Calculations on K3Li5S4 in P-43m with PBEsol yield a crystal density of 1.717 g cm⁻³, an average nearest-neighbor distance ⟨d_NN⟩ of 2.718 angstrom, a cell length a of 6.471 angstrom, an average bond length from Li to its 4 closest atoms of 2.755 angstrom and an average bond length from K to its 4 closest atoms of 2.902 angstrom. With PBEsol, we obtain for InAlP2 in P-4m2 a crystal density of 3.719 g cm⁻³, an average nearest-neighbor distance ⟨d_NN⟩ of 2.420 angstrom, a cell length a of 4.008 angstrom, a c lattice constant of 5.664 angstrom and an average distance from the In site to its 4 nearest neighbors of 2.527 angstrom. With r2SCAN, we obtain for Na3OCl in Pm-3m (+1.5% biaxial strain in the (001) plane) a crystal density of 2.202 g cm⁻³, an average nearest-neighbor distance ⟨d_NN⟩ of 2.426 angstrom, a minimum distance from Na to its nearest neighbors of 2.218 angstrom, a distance from sodium to the furthest atom in its first coordination sphere of 2.262 angstrom and an out-of-plane strain normal to (001) of -0.486 %. With PBEsol, we obtain for BaSrMo2O8 in I-4 a crystal density of 4.902 g cm⁻³, an average nearest-neighbor distance ⟨d_NN⟩ of 1.920 angstrom, a cell length a of 5.489 angstrom, a c lattice constant of 12.25 angstrom, an average bond length from Ba to its 8 closest atoms of 2.695 angstrom and an average bond length from Sr to its 8 closest atoms of 2.623 angstrom. Calculations on cubic Laves phase SrPt2 with PBEsol yield a crystal density of 13.62 g cm⁻³, an average nearest-neighbor distance ⟨d_NN⟩ of 2.899 angstrom, a cell length a of 7.754 angstrom and an average distance from the Sr site to its 16 nearest neighbors of 3.250 angstrom. When it is measured, the density is 13.65 g/cm³ (Cu2Mg type (C15)) and a = 7.742 Å (Cu2Mg type (C15), X-ray diffraction). Calculations on Pb2MgS3 in P-3m1 with PBEsol yield a crystal density of 6.459 g cm⁻³, an average nearest-neighbor distance ⟨d_NN⟩ of 2.795 angstrom, a cell length a of 3.991 angstrom, a c lattice constant of 9.971 angstrom and an average distance from the Mg site to its 6 nearest neighbors of 2.676 angstrom. With PBEsol, we obtain for zinc-blende ZnS in F-43m (+1% biaxial strain in the (001) plane) a crystal density of 4.174 g cm⁻³, an average nearest-neighbor distance ⟨d_NN⟩ of 2.327 angstrom, a minimum distance from Zn to its nearest neighbors of 2.327 angstrom, a distance from zinc to the furthest atom in its first coordination sphere of 2.327 angstrom and an out-of-plane strain normal to (001) of -1.222 %. In experiments on unstrained ZnS (β (cubic), F-43m), the density is 4.1 g/cm³ (theoretical density). With r2SCAN, we obtain for LiSnP in P4/nmm a crystal density of 3.900 g cm⁻³, an average nearest-neighbor distance ⟨d_NN⟩ of 2.479 angstrom, a cell length a of 3.833 angstrom, a c lattice constant of 9.079 angstrom and an average distance from the Li site to its 6 nearest neighbors of 2.850 angstrom. Calculations on AlSb in F-43m (-1.5% biaxial strain in the (110) plane) with PBEsol yield a crystal density of 4.322 g cm⁻³, an average nearest-neighbor distance ⟨d_NN⟩ of 2.640 angstrom, a minimum distance from Al to its nearest neighbors of 2.640 angstrom, a distance from aluminum to the furthest atom in its first coordination sphere of 2.656 angstrom and an out-of-plane strain normal to (110) of 1.026 %. In the lab, unstrained AlSb (F-43m) shows a density of 4.26 g/cm³ (300 K). With PBEsol, we obtain for PdAuGaSb in P3m1 a crystal density of 10.56 g cm⁻³, an average nearest-neighbor distance ⟨d_NN⟩ of 2.660 angstrom, a cell length a of 4.001 angstrom, a c lattice constant of 5.613 angstrom and an average distance from the Ga site to its 6 nearest neighbors of 2.674 angstrom. Calculations on fluorite-type CoSi2 (-3% uniaxial strain along [001]) with PBEsol yield a crystal density of 5.140 g cm⁻³, an average nearest-neighbor distance ⟨d_NN⟩ of 2.295 angstrom, a minimum distance from Si to its nearest neighbors of 2.295 angstrom, a distance from silicon to the furthest atom in its first coordination sphere of 2.295 angstrom and an average transverse strain of 1.143 %. As measured, unstrained CoSi2 (cubic, Fm-3m) has a density of 4.94 g/cm³ (theoretical density). With PBEsol, we obtain for Rb2BrF in P4/mmm a crystal density of 3.367 g cm⁻³, an average nearest-neighbor distance ⟨d_NN⟩ of 3.215 angstrom, an average bond length from F to its 6 closest atoms of 3.216 angstrom and an average bond length from Br to its 6 closest atoms of 3.216 angstrom. Calculations on BAlP2 in P3m1 with PBEsol yield a crystal density of 2.623 g cm⁻³, an average nearest-neighbor distance ⟨d_NN⟩ of 2.080 angstrom, a cell length a of 3.489 angstrom, a c lattice constant of 5.991 angstrom and an average distance from the B site to its 4 nearest neighbors of 2.073 angstrom. With PBEsol, we obtain for rock-salt ScS (+2.25% uniaxial strain along [110]) a crystal density of 3.722 g cm⁻³, an average nearest-neighbor distance ⟨d_NN⟩ of 2.571 angstrom, a minimum distance from S to its nearest neighbors of 2.571 angstrom, a distance from sulfur to the furthest atom in its first coordination sphere of 2.586 angstrom and an average transverse strain of -0.692 %. When unstrained ScS (Fm-3m) is measured, the density is 3.59 g/cm³ (pycnometry). Calculations on Ag3Al in Fm-3m with PBEsol yield a crystal density of 8.941 g cm⁻³, an average nearest-neighbor distance ⟨d_NN⟩ of 2.765 angstrom, a cell length a of 6.386 angstrom and an average distance from the Ag site to its 8 nearest neighbors of 2.765 angstrom. When Ag3Al (Mn type (cP20), P4332) is measured, the density is 8.7 g/cm³. Calculations on B2 RuAl in Pm-3m (-0.8% uniaxial strain along [110]) with PBEsol yield a crystal density of 8.098 g cm⁻³, an average nearest-neighbor distance ⟨d_NN⟩ of 2.566 angstrom, a minimum distance from Al to its nearest neighbors of 2.566 angstrom, a distance from aluminum to the furthest atom in its first coordination sphere of 2.582 angstrom and an average transverse strain of 0.216 %. When unstrained RuAl (B2, Pm-3m) is measured, the density is 7.95 g/cm³. With PBEsol, we obtain for ZrTaC2 in P4/mmm (1 + 1 superlattice) a crystal density of 10.49 g cm⁻³, an average nearest-neighbor distance ⟨d_NN⟩ of 2.263 angstrom, a cell length a of 3.219 angstrom, a c lattice constant of 4.526 angstrom, an average bond length from Zr to its 6 closest atoms of 2.272 angstrom and an average bond length from Ta to its 6 closest atoms of 2.272 angstrom. Calculations on LaPb3Te4 in Pm-3m with PBEsol yield a crystal density of 7.808 g cm⁻³, an average nearest-neighbor distance ⟨d_NN⟩ of 3.233 angstrom, a cell length a of 6.466 angstrom, an average bond length from La to its 6 closest atoms of 3.233 angstrom and an average bond length from Pb to its 6 closest atoms of 3.233 angstrom. Calculations on LiPt3 in Pm-3m with PBEsol yield a crystal density of 17.56 g cm⁻³, an average nearest-neighbor distance ⟨d_NN⟩ of 2.705 angstrom, a cell length a of 3.826 angstrom and an average distance from the Pt site to its 12 nearest neighbors of 2.705 angstrom. Calculations on BN in P-6m2 with PBEsol yield a crystal density of 3.554 g cm⁻³, an average nearest-neighbor distance ⟨d_NN⟩ of 1.801 angstrom, a cell length a of 2.455 angstrom, a c lattice constant of 2.221 angstrom and a shortest interatomic distance involving B of 1.801 angstrom. Experiment gives BN (cubic (c-BN), F-43m) a density of 3.49 g/cm³. Calculations on rock-salt SrSe in Fm-3m (-2.4% uniaxial strain along [110]) with PBEsol yield a crystal density of 4.706 g cm⁻³, an average nearest-neighbor distance ⟨d_NN⟩ of 3.079 angstrom, a minimum distance from Sr to its nearest neighbors of 3.079 angstrom, a distance from strontium to the furthest atom in its first coordination sphere of 3.102 angstrom and an average transverse strain of 0.654 %. Experimentally, unstrained SrSe (Fm-3m) has a density of 4.544 g/cm³. With PBEsol, we obtain for chalcopyrite CuGaSe2 in I-42d a crystal density of 5.616 g cm⁻³, an average nearest-neighbor distance ⟨d_NN⟩ of 2.397 angstrom, a cell length a of 5.575 angstrom, a c lattice constant of 11.08 angstrom and an average distance from the Ga site to its 4 nearest neighbors of 2.434 angstrom. In experiments on CuGaSe2 (I-42d), the density is 5.57 g/cm³ (chalcopyrite, X-ray density, X-ray diffraction) and a = 5.607, c = 10.99 Å. Calculations on WIr2Ti in P4/mmm with PBEsol yield a crystal density of 17.41 g cm⁻³, an average nearest-neighbor distance ⟨d_NN⟩ of 2.726 angstrom, a cell length a of 2.799 angstrom, a c lattice constant of 7.500 angstrom and an average distance from the Ti site to its 12 nearest neighbors of 2.751 angstrom. Calculations on TaWNb2 in F-43m with PBEsol yield a crystal density of 13.47 g cm⁻³, an average nearest-neighbor distance ⟨d_NN⟩ of 2.804 angstrom, a cell length a of 6.475 angstrom and an average distance from the Nb site to its 8 nearest neighbors of 2.804 angstrom.